According to DFT (LDA), wurtzite AlP (space group P63mc) (+3% uniaxial strain along [11-20]) has an energy relative to the unstrained cell of 7.023 meV/atom and a uniaxial stress, positive in tension of 3.711 GPa.

According to PET-OMat-S (machine-learned potential), Sr2GaBiO6 (space group Fm-3m) (on the lattice of Sr2GaTaO6) has a longitudinal speed of sound in a polycrystal of 6.457 km/s, a transverse speed of sound in a polycrystal of 3.542 km/s and an elastic Debye temperature of 503.7 K.

According to DFT-PBE, RuCoPd2Si8 (space group P4mm) (+3% biaxial strain in the (001) plane) has a volume of 15.2 Å³ per atom.

At the WC level, a sheet of SnPtS4 shows an electron affinity of 4.80 eV.

According to GW (G₀W₀@LDA), cubic K3Sb has a calculated band gap of 1.79 eV. As measured, it has a band gap of 1.4 eV (cubic, p-type).

According to r2SCAN+D3(BJ), ordered WReS0.5Se3.5 (space group Pm) (+2.4% uniaxial strain along [100]) has a volume of 20.3 Å³ per atom.

According to DFT-PBEsol, Co3AlSnS2 (space group R-3m) has a volume of 14.1 Å³ per atom.

According to DFT-PBEsol, Sr2TiRuO6 (space group P4/mmm) (at 2 GPa) has a density of states within about 0.2 eV of the Fermi level of 0.357 states/eV per atom.

At the HSE06@PBE level, ordered YTa0.5Nb0.5O4 (space group Pnc2) shows a calculated smallest direct gap of 5.110 eV.

According to CHGNet 0.3.0 (machine-learned potential), TaMn2 Laves phase (-0.8% biaxial strain in the (0001) plane) (remark: without LO-TO splitting) has a highest zone-center phonon of 229 cm⁻¹.

According to DFT-r2SCAN, a 2D sheet of GeBiGaTe4 (on the lattice of GeBiSbTe4) has a density of states within about 0.2 eV of the Fermi level of 0.269 states/eV per atom.

At the PET-MAD-S 1.6 (machine-learned potential) level, ordered LiBr0.75Cl0.25 (space group Pm-3m) (remark: without LO-TO splitting) shows a highest zone-center phonon of 222 cm⁻¹.

According to DFT-PBEsol, GeCo (space group Pm-3m) (spins alternating (001) planes) has a density of states within about 0.4 eV of the Fermi level of 0.850 states/eV per atom and a largest spin moment on one atom of 0.583 μB.

According to WC, Ni2TiO4 (space group Fd-3m) has an electron effective mass of 2.58 electron masses.

At the DFT-PBE level, ordered Mg0.375Cd0.625O (space group Pm) shows a density of 5.275 g/cm³, a mean distance to the nearest neighbour of 2.076 Å, a lattice constant a of 8.312 Å, a lattice constant b of 3.491 Å, a lattice constant c of 8.328 Å and a β of the conventional cell of 96.31 °.

At the GLLB-SC level, rock-salt CaO (space group Fm-3m) shows an electron effective mass of 0.64 electron masses. As measured, CaO (phase not stated) has an electron mass of 0.5 m_e (700 K, Hall mobility).

According to PET-OMat-S (machine-learned potential), spinel CuRh2S4 (space group Fd-3m) has a volume of 17.1 Å³ per atom. Experiment gives it a volume of 16.76 Å³/atom (diffraction).

According to DFT (LDA), AuCuSn2 (space group P3m1) (+1% uniaxial strain along [0001]) has a density of states within about 0.4 eV of the Fermi level of 0.321 states/eV per atom and a uniaxial stress, positive in tension of 1.553 GPa.

At the GFN1-xTB (tight binding) level, PbGe7 (space group Pmm2) (+1.5% shear strain between [100] and [010]) shows a calculated band gap of 0.00 eV.

According to DFT-PBEsol, Ti2CoCu (space group P4/mmm) has a lattice constant a of 2.922 Å, a lattice constant c of 6.226 Å, a density of 6.816 g/cm³, a mean distance to the nearest neighbour of 2.565 Å, a shortest distance from Cu to its first shell of neighbours of 2.634 Å and a longest distance from Cu to its first shell of neighbours of 3.113 Å.

According to PET-OMAD-S (machine-learned potential), chalcopyrite CuGaTe2 (space group I-42d) has a shear modulus (Hill average) of 22.43 GPa, a Young's modulus (Hill average) of 58.99 GPa, an elastic constant C11 of 71.36 GPa, an elastic constant C12 of 44.30 GPa, an elastic constant C13 of 43.94 GPa and an elastic constant C33 of 71.36 GPa. In the lab, it shows a Young's modulus of 60.4 GPa (chalcopyrite, ultrasound).

At the DFT-PBEsol level, SrCaCo2O5 (space group Pmmm) (-2.4% biaxial strain in the (001) plane) shows a density of states within about 0.2 eV of the Fermi level of 0.637 states/eV per atom, a spin polarisation near the Fermi level of -86.95 %, a largest spin moment on one atom of 1.967 μB, an energy relative to the unstrained cell of 13.04 meV/atom and a mean in-plane stress, positive in tension of -7.751 GPa.

At the DFT (LDA) level, CaZn2As2 (space group P-3m1) shows a formation energy of -0.67 eV per atom.

According to DFT-PBEsol, KLiTa2O6 (space group R3) has an electron effective mass of 1.37 electron masses.

At the DFT-PBE level, HfGeO4 (space group P-4m2) (at 8 GPa) shows a calculated band gap of 1.17 eV.

At the PBE0@PBE level, InGa3N4 (space group P63mc) shows a calculated band gap of 2.94 eV. In the lab, In0.25Ga0.75N (alloy, wurtzite, P63mc) shows a band gap of 2.71 eV (film, spectroscopic ellipsometry).

According to PET-OMAD-S+D3(BJ) (machine-learned potential), AlB5N5P (space group P3m1) has a lowest optical phonon at the zone centre (negative if imaginary) of -49.21 cm⁻¹.

At the DFT-PBE level, CdHgZn2Te4 (space group P3m1) (remark: doubtful: it includes the strain energy of another functional's geometry) shows a formation energy of -0.34 eV per atom.

At the DFT-PBEsol level, a 2D sheet of ScSnSbTe4 (remark: doubtful) shows an ionization energy of 4.38 eV.

At the DFT-HSE06 level, Hf2GeO6 (space group P-3m1) shows a calculated band gap of 3.60 eV.

At the PBE+D3(BJ) level, NbV2ReS8 (space group P3m1) shows a density of states within about 0.4 eV of the Fermi level of 0.581 states/eV per atom and a spin polarisation near the Fermi level of -6.38 %.

According to DFT (LDA), ScAlN2 (space group Pna21) (-2.25% biaxial strain in the (100) plane) has an electron effective mass of 0.93 electron masses.